Calculated properties

Q: What does r2SCAN give for NbTaGe [P3m1]?
A: The cell volume per atom is 18.2 A^3/atom.

Q: What does PBEsol give for Nb2CSn MAX phase [P63/mmc]?
A: The cell volume per atom is 15.6 A^3/atom.

Task: estimate the PET-MAD-S 1.6 (machine-learned potential) result for rock-salt BaSe [Fm-3m] (+0.5% biaxial strain in the (001) plane).
Answer: cell volume per atom 36.8 A^3/atom
Experimentally, unstrained BaSe (Fm-3m) has a volume of 35.94 Å³/atom (diffraction).

Q: What does LDA give for half-Heusler SnAuLu?
A: The cell volume per atom is 22.8 A^3/atom.
In the lab, it shows a volume of 23.58 Å³/atom (diffraction).